DFT results

r²SCAN predicts that B4CrY [Cmmm] has a largest atomic magnetic moment of 1.68 Bohr magnetons, a μ_0M_s of 0.00 T, a magnitude of the spin polarization at the Fermi level of 0.0 % and an energy gain of the FM state over the most stable alternative spin configuration of -235 meV per magnetic atom. r²SCAN gives Ba5GaRh5 [Amm2] a largest atomic magnetic moment of 0.28 Bohr magnetons, a μ_0M_s of 0.03 T, a magnitude of the spin polarization at the Fermi level of 17 % and an energy gain of the FM state over the most stable alternative spin configuration of 1 meV per magnetic atom. Experimentally, Cl2Cu3O4Sr2 (I4/mmm) has an ordered moment of 0.4 μB (single crystal, for Cu, 10 K, neutron diffraction). PBE predicts that Cl2Cu3O4Sr2 [I4/mmm] has a largest atomic magnetic moment of 0.52 Bohr magnetons, a μ_0M_s of 0.00 T, a magnitude of the spin polarization at the Fermi level of 0.0 % and an energy gain of the FM state over the most stable alternative spin configuration of -19 meV per magnetic atom. r²SCAN+U predicts that CoF4 [I4/mmm] (remark: the magnetic order is undecided) has a largest atomic magnetic moment of 2.37 Bohr magnetons, a μ_0M_s of 0.00 T, a magnitude of the spin polarization at the Fermi level of 0.0 % and an energy gain of the FM state over the most stable alternative spin configuration of -1.2 meV per magnetic atom. r²SCAN gives B5CrNi3 [Cmcm] a largest atomic magnetic moment of 1.72 Bohr magnetons, a μ_0M_s of 0.00 T, a magnitude of the spin polarization at the Fermi level of 0.0 % and an energy gain of the FM state over the most stable alternative spin configuration of -57 meV per magnetic atom. r²SCAN+U predicts that Gd2MgMnO6 [R-3] has a largest atomic magnetic moment of 6.86 Bohr magnetons, a μ_0M_s of 0.00 T and an energy gain of the FM state over the most stable alternative spin configuration of -3 meV per magnetic atom. PBE predicts that PPdU [P63/mmc] has a largest atomic magnetic moment of 2.38 Bohr magnetons, a μ_0M_s of 0.61 T, a magnitude of the spin polarization at the Fermi level of 95 % and an energy gain of the FM state over the most stable alternative spin configuration of 37 meV per magnetic atom. r²SCAN predicts that BaCr2F7 [Cc] has a largest atomic magnetic moment of 3.01 Bohr magnetons, a μ_0M_s of 0.00 T and an energy gain of the FM state over the most stable alternative spin configuration of -8 meV per magnetic atom. r²SCAN+U predicts that Br6CrKMn [Pc] has a largest atomic magnetic moment of 4.53 Bohr magnetons, a μ_0M_s of 0.36 T and an energy gain of the FM state over the most stable alternative spin configuration of 16 meV per magnetic atom. r²SCAN+U gives F6NaW [Immm] (remark: the magnetic order is undecided) a largest atomic magnetic moment of 0.45 Bohr magnetons, a μ_0M_s of 0.08 T and an energy gain of the FM state over the most stable alternative spin configuration of 0.0 meV per magnetic atom. r²SCAN+rVV10 gives MnRb2S2 [Ibam] a largest atomic magnetic moment of 4.07 Bohr magnetons, a μ_0M_s of 0.00 T and an energy gain of the FM state over the most stable alternative spin configuration of -186 meV per magnetic atom. r²SCAN+U predicts that Cs2NaCoF6 [R-3m] (remark: the magnetic order is undecided) has a largest atomic magnetic moment of 3.17 Bohr magnetons, a μ_0M_s of 0.00 T and an energy gain of the FM state over the most stable alternative spin configuration of 0.0 meV per magnetic atom.